DFT results

Crystal & Symmetry & Functional & Volume [Å³ per atom] & lab value \\
\hline
tetragonal Cs$_2$K$_4$Co$_2$O$_5$ & P4$_2$/mnm & r²SCAN+rVV10 & 20.3 & - \\
KMnO4 & P2_1/c, monoclinic & r²SCAN+rVV10 & 15.8 & KMnO4 (Pnma): volume = 16.20 Å³/atom (diffraction) \\
orthorhombic Ba$_2$Pb & Pnma & r²SCAN & 45.4 & - \\
BaLu2Te4 & Pnma & r²SCAN & 34.5 & volume = 33.78 Å³/atom (293 K, diffraction) \\
monoclinic FeNi$_5$ & C2/m & r²SCAN & 10.7 & - \\
Al6 Nd1 Ni4 & P-6m2 & r²SCAN & 14.8 & - \\
orthorhombic manganese orthovanadate & - & r²SCAN+U & 11.9 & volume = 11.99 Å³/atom (diffraction) \\
rhombohedral Sr$_3$(AsO$_4$)$_2$ (strontium arsenate) & R$\bar{3}$m & r²SCAN+rVV10 & 13.7 & - \\